Computed values

Crystal, Space group, System, expt., Theory, Remark, Computed band gap [eV]
MgBa2S2I2, I4/mmm, "(100) slab, 5.0-Å-thick slab", -, HISS, -, 4.32
GaNbF6, Fm-3m, "(001) slab, 13.4-Å-thick slab", -, HSE, -, 3.80
NaLi3Mn2Br4Cl4, Pm, -, -, HSE, -, 4.62
ZnAgAuPt, P4mm, "(110) slab, 8.1-Å-thick slab", -, HSE, -, 0.00
AgBa2O4, I4/mmm, "(001) slab, 19.3-Å-thick slab", -, HSE, -, 0.00
Sr2SiO4, Fddd, "(010) slab, 7.6-Å-thick slab", -, mTASK, doubtful: the result may have an error that comes from the set-up or the analysis, 4.72
Ru2CrV, P4/mmm, -, -, PBEsol+DMFT, -, 0.00
Ru3Ti5, -, "(110) surface slab, thickness ≈ 9 Å, Mn substituted for the outermost Ru", -, r²SCAN, -, 0.00
EuIr2Si2, I4/mmm, -, "band gap 0 eV (a metal, no gap)", HSE, -, 0.00
RuLa3Te, C2/m, "(010) slab, 4.3-Å-thick slab", -, GGA-PBEsol, -, 0.00
CaSr4Ba, P4/mmm, "(110) slab, 6.7-Å-thick slab", -, GGA-PBEsol, -, 0.00
Sn2Al3CoSc3, P-62m, "(10-10) slab, 6.0-Å-thick slab", -, DFT-LDA, -, 0.00
Sc4AsTe3, I4/mmm, "(100) slab, 8.5-Å-thick slab", -, HSEsol, -, 0.00
L12 Ni3Ge, Pm-3m, -, -, LDA (VWN), -, 0.00
Nb2GaScO8, P-1, -, -, CAM-B3LYP, -, 8.09
MnS6F2, C2/m, -, -, HSE12s, not the ground state, 2.53
Mg3WN4, C2/m, -, -, DFT-LDA, -, 1.87
HfCdF6, Fm-3m, "(001) slab, 4.2-Å-thick slab", -, HISS+SOC, -, 7.50
MnRbSe2, I-4m2, "(100) slab, 5.9-Å-thick slab", -, r²SCAN, -, 0.00
AgAuSr, P-6m2, "(11-20) slab, 4.7-Å-thick slab", -, r²SCAN, -, 0.00
InZn3Mg6Ca4, P1, -, -, HSE, -, 0.00
ScIn4N5, I4/m, -, -, r²SCAN, -, 1.12
Ag2ThBa2Se5, C2/m, "(100) slab, 19.0-Å-thick slab", -, vdW-DF2, -, 1.10
GaIn4As4Sb, I-4m2, -, -, HSE, -, 0.20
SrRbCl2Br, P4/mbm, "(100) slab, 11.4-Å-thick slab", -, WC, -, 4.23
Zn4MgSe4Te, Imm2, "(010) slab, 8.2-Å-thick slab", -, r²SCAN+D3(BJ)-ATM, -, 2.14
Ru2V5, C2/m, "(100) slab, 13.9-Å-thick slab", -, HSE, -, 0.00
AuCuNi3Sn2, Cm, "(010) surface, 9.8 Å film", -, HSE, -, 0.00
MoTa, C2/m, "(100) slab, 15.9-Å-thick slab", -, HISS, -, 0.00
TaMoS3Te, P2/m, "sheet, 2 layers", -, MS0, -, 0.00
AlZnSrBa, R3m, "(11-20) slab, 8.9-Å-thick slab", -, r²SCAN, -, 0.00
MoTa4, R-3m, "(0001) slab, 9.4-Å-thick slab", -, HSE, -, 0.00